Simulation summary

## Hf3 Ni1 Sb2 Zr3 (P-62m, #189)
PBEsol+DMFT results
largest screened d-shell local moment in the paramagnetic phase: 0.042 μB
max. instantaneous d moment: 1.082 μB
quasiparticle mass enhancement factor m*/m_b: 1.023

## Ag1 Au6 Nb1 (C2/m, #12)
r2SCAN-L results
calculated electronic band gap: 0.00 eV

## C2 N2 Se2 Zn1 (P21/c, #14)
rVV10 results
remark: doubtful
hole effective mass m_h* harmonically averaged over directions: 1.758 m_0

## C1 Se2 (P42/mnm, #136), at 2 GPa
HSE06+D3 results
calculated electronic band gap: 2.45 eV

## Hf3 N7 V4 (C2/m, #12)
MACE-MPA-0 (machine-learned potential) results
Hill shear modulus: 86.99 GPa
isotropic Young's modulus in the Voigt–Reuss–Hill (VRH) scheme: 229.9 GPa
VRH Poisson's ratio: 0.321
polycrystalline longitudinal elastic wave velocity v_l: 5.846 km/s
isotropic aggregate V_S: 3.000 km/s
Θ_D (elastic): 460.1 K

## Co1 Ge1 Rh1 Ti1 (R3m, #160)
PBEsol+DMFT results
largest screened d-shell local moment in the paramagnetic phase: 0.978 μB
max. instantaneous d moment: 1.560 μB

## Cd4 Mg1 S3 Se2 (C2/m, #12)
DFT (r2SCAN) results
formation energy from the elements: -0.85 eV atom⁻¹

## Cu1 Ga1 Ni2 (P4/mmm, #123), on the lattice of Ni2CuSn
WC results
magnetic moment: 0.00 μB/atom

## Al1 Fe4 Hf5 (P4/mmm, #123)
DFT (LDA) results
average volume per atom: 15.1 Å³/atom

## HgCd6Te7 (I-4m2)
DFT (r2SCAN) results
hole effective mass m_h* harmonically averaged over directions: 0.179 m_0

## wolframite-type MgWO4 (P2/c, #13), -0.5% biaxial strain in the (001) plane
DFT (PBEsol) results
average volume per atom: 10.9 Å³/atom
lab value: unstrained MgWO4 (P2/c): volume = 11.00 Å³/atom (diffraction)

## Bi2 Ca5 O2 (P4/mmm, #123), +3.6% biaxial strain in the (001) plane
GW (G0W0@HSE06) results
absorption edge at α = 10 μm⁻¹: 2.743 eV
reflectivity R(λ = 589 nm): 23.17 %
real part of the complex refractive index at 589 nm: 2.856
589 nm extinction coefficient: 0.000
real part of the complex refractive index at 193 nm: 1.390
193 nm extinction coefficient: 2.240

## Al4 Mn1 Pd5 (P4/mmm, #123)
DFT (r2SCAN) results
remark: not the ground state
density ρ: 8.023 g/cc
mean NN distance: 2.631 Å
cell length a: 3.048 Å
unit-cell parameter c: 15.48 Å
mean radius of the first coordination shell around the aluminum site: 2.798 Å

## Ca1 Ni1 O2 (P4/mmm, #123), at 4 GPa
DFT (r2SCAN) results
(V − V_0)/V_0: -2.864 %

## Al1 Mn5 Si2 (I4/mmm, #139), on the lattice of Mn5Ga2Al
hybrid DFT (HSE06) results
D(E) averaged from about 0.2 eV below to about 0.2 eV above E_F: 0.464 states/eV per atom
spin polarisation of the electronic states near the Fermi level: -33.31 %
largest local spin magnetic moment μ_spin: 3.653 μB

## Hg4 S2 Se4 Sn1 Zn1 (Cm, #8)
hybrid DFT (HSE06) results
density ρ: 6.782 g/cc
mean NN distance: 2.530 Å
cell length a: 7.335 Å
cell parameter along the b axis: 12.63 Å
unit-cell parameter c: 7.242 Å
β (conventional cell): 94.38 degrees